DFT-LDA run on Sn6Se2Te3S (C2) (remark: doubtful: it includes the strain energy of another functional's geometry) finished: E_mix (ref. Sn3SeTe2 and Sn3SeS2, both Immm) = 23.05 meV/atom
PET-OMAD-S (machine-learned potential) run on tetragonal Hf4PtPd (P4/mmm), uniaxial [001] strain of +2.4% finished: average volume per atom = 19 Å³/atom
r2SCAN meta-GGA run on trigonal In4B2As3Sb3 (P3m1) finished: ρ = 5.549 g/cm³, mean nearest-neighbour distance = 2.479 Å, cell parameter a = 4.202 Å, unit cell dimension c = 20.96 Å, B-site bond length averaged over the 4 nearest neighbours = 2.405 Å
vdW-DF3-opt2 run on Ge4RuP4 (P1), +3% biaxial strain in the (001) plane, other dimensions held finished: strain energy per atom = 24.28 meV/atom, average in-plane stress (tensile positive) = 6.689 GPa
GGA-PBEsol run on orthorhombic Sc2FeRuIn2 (Amm2) finished: ρ = 7.649 g/cm³, mean nearest-neighbour distance = 2.717 Å, average distance d_avg from Ru to the 14 nearest atoms = 2.981 Å, average distance d_avg from Fe to the 14 nearest atoms = 2.981 Å
GGA-PBEsol run on orthorhombic Mo2PtRh (Cmmm) finished: compression modulus = 302 GPa
GGA-PBEsol run on Ba2CN2BrCl (Cm) finished: shear sound speed (polycrystalline) = 1.661 km/s, θ_D from the mean sound velocity = 190.7 K
GGA-PBEsol run on rhombohedral ScInS2 (R3m) finished: arithmetic mean of the Voigt and Reuss shear moduli = 29.73 GPa, polycrystalline Young's modulus (Hill) = 75.19 GPa, C11 = 93.02 GPa, C12 = 29.11 GPa, C13 = 29.54 GPa, C33 = 119.2 GPa
GGA-PBEsol run on orthorhombic Lu2S2Te (Immm) finished: compression modulus = 51 GPa
GGA-PBEsol run on trigonal BaAl2Ge2O8 (P-3) (remark: doubtful) finished: harmonic mean of the directional hole effective masses = 6.273 m₀
HSE06 hybrid DFT run on trigonal calcium magnesium nitride (CaMg2N2) (P-3m1), uniaxial [0001] strain of -0.75% finished: calculated band gap = 3.3 eV; vs observed: unstrained CaMg2N2 (trigonal P-3m1): band gap = 3.2 eV (powder, 300 K, diffuse reflectance)
r2SCAN meta-GGA run on rhombohedral KAg2AsCl6 (R-3) (remark: doubtful) finished: harmonic mean of the directional hole effective masses = 2.775 m₀
HSE06 hybrid DFT run on orthorhombic Mg3CaO4 (Cmmm) finished: calculated band gap = 5.8 eV
PBEsol+DMFT run on tetragonal Ta2NbRu (P4/mmm), (100) in-plane biaxial strain of -0.75% finished: largest local d moment surviving at long times in the paramagnet = 0.102 Bohr magnetons, maximum equal-time d-shell moment = 1.707 Bohr magnetons, mass enhancement m*/m = 1.065
r2SCAN meta-GGA run on orthorhombic K2Mg3PbP4 (C222) finished: lowest zone-centre optic mode frequency (negative when imaginary) = 47.58 1/cm
r2SCAN+D4 run on tetragonal ordered Cs0.25K0.25Rb0.5LiTe (I4mm) finished: Γ-point frequency of the computational cell's topmost phonon branch = 322.0 1/cm, E_mix (ref. CsRbLi2Te2 and KRbLi2Te2, both P4mm) = 2.052 meV/atom
r2SCAN meta-GGA run on orthorhombic HfSnGe2O8 (Imm2) finished: average volume per atom = 11 Å³/atom
GGA-PBEsol run on orthorhombic ordered Mg0.25Cd0.5Hg0.25Se (Pmm2) finished: average volume per atom = 28 Å³/atom
LAK run on CuS (Pmmn) finished: DOS within ~0.2 eV of E_F = 0.921 states/eV per atom, avg. Fermi velocity v_F = 3.422 10⁵ m/s
SCAN run on tetragonal aluminum niobate (AlNbO4) (I-4m2), (001) in-plane biaxial strain of -2% finished: strain energy per atom = 10.41 meV/atom, average in-plane stress (tensile positive) = -7.192 GPa
r2SCAN meta-GGA run on tetragonal Y3Ag2In (P4/mmm) finished: DOS within ~0.4 eV of E_F = 0.703 states/eV per atom
GGA-PBEsol run on cubic K2HfWO6 (Fm-3m) finished: compression modulus = 188 GPa
r2SCAN meta-GGA run on rhombohedral Ba2CaZn3O3S3 (R3) finished: average volume per atom = 20 Å³/atom
r2SCAN+SOC run on AlNiPt2 (P4/mmm) finished: calculated band gap = 0.0 eV
r2SCAN meta-GGA run on tetragonal ordered RuNiGe0.5Si0.5 (P4mm) finished: ρ = 9.176 g/cm³, mean nearest-neighbour distance = 2.361 Å, cell parameter a = 3.525 Å, unit cell dimension c = 6.120 Å, Ru-site bond length averaged over the 13 nearest neighbours = 2.778 Å
r2SCAN meta-GGA run on rhombohedral ordered Mg0.2Hg0.4Zn0.4Te (R3m) finished: formation enthalpy = -0.5 eV per atom
GGA-PBEsol run on tetragonal SrPbS2 (P4/mmm) finished: shear sound speed (polycrystalline) = 2.341 km/s, θ_D from the mean sound velocity = 261.6 K
r2SCAN meta-GGA run on tetragonal La2PtAu (P4/mmm) (remark: doubtful) finished: DOS within ~0.2 eV of E_F = 0.948 states/eV per atom, avg. Fermi velocity v_F = 4.406 10⁵ m/s
r2SCAN meta-GGA run on orthorhombic Ca2Co4B4ON (Cmmm), uniaxial [100] strain of -2.4% finished: cell parameter a = 4.762 Å, cell length b = 10.39 Å, unit cell dimension c = 4.894 Å, ρ = 5.338 g/cm³, mean nearest-neighbour distance = 1.818 Å, shortest O–neighbor distance in the first coordination shell = 1.567 Å
GGA-PBEsol run on monoclinic strontium dialuminate (SrAl4O7) (C2/c), (001) in-plane biaxial strain of -1% (remark: without LO-TO splitting) finished: highest phonon wavenumber at q = 0 (without LO–TO splitting) = 948 1/cm
DD-RSH-CAM run on CdI2-type VI2 (P-3m1), +1.5% uniaxial strain along [1-100] finished: calculated band gap = 4.9 eV
optB88-vdW run on tetragonal CuAg2Al (I4/mmm) (remark: without LO-TO splitting) finished: highest phonon wavenumber at q = 0 (without LO–TO splitting) = 221 1/cm